DFT results

At the r2SCAN level, BaMn2As2 in I4/mmm shows a rigidity modulus of 30 GPa and a Young modulus of 74 GPa.
At the r2SCAN level, Ga$_{2}$TlSc$_{5}$ in I4/mcm shows a rigidity modulus of 51 GPa and a Young modulus of 125 GPa.
At the r2SCAN level, Pd5Cu2Au5 in C2/m shows a rigidity modulus of 43 GPa and a Young modulus of 119 GPa.
At the r2SCAN level, Sc6Pt5Ag in Immm shows a rigidity modulus of 38 GPa and a Young modulus of 104 GPa.
According to r2SCAN+U, SrV4O9 in P4/n has a rigidity modulus of 40 GPa and a Young modulus of 96 GPa.
According to r2SCAN, RuTi$_{3}$ in Immm has a rigidity modulus of 81 GPa and a Young modulus of 207 GPa.
At the r2SCAN level, Ga7WSi8O28 in P1 shows a rigidity modulus of 67 GPa and a Young modulus of 171 GPa.
As measured, TaHfC2 (alloy, Fm-3m) has a Young's modulus of 523.8 GPa. According to r2SCAN, TaHfC$_{2}$ in P4/mmm has a rigidity modulus of 221 GPa and a Young modulus of 531 GPa.